First-principles data

| Formula | Space group | observed | Method | Atomic volume [Å³/atom] |
|---|---|---|---|---|
| Fe2Pd3 | #63 | - | r²SCAN | 14 |
| Ni2InSbO6 | #146 | - | r2SCAN+rVV10 | 11 |
| HfSeI | #131 | - | r²SCAN | 28 |
| CdGaSbS | #160 | - | r²SCAN | 27 |
| Ba2LaAg5S6 | #12 | volume 23.47 Å³/atom (diffraction) | r2SCAN+rVV10 | 23 |
| Zr5In3Si | #193 | - | r2SCAN+rVV10 | 21 |
| Ge7SiF32 | #217 | - | optB86b-vdW | 16 |
| Mg2IrO4 | #20 | - | r²SCAN | 11 |
| Sr3Ga3TaSi2O14 | P321 | volume 13.15 Å³/atom (diffraction) | r²SCAN | 13 |
| Mg31NbC48 | Cm | - | r²SCAN | 11 |
| RbFe2As2 | #139 | - | r²SCAN | 23 |
| CoIn31Sn16Se16 | #3 | - | r2SCAN+rVV10 | 32 |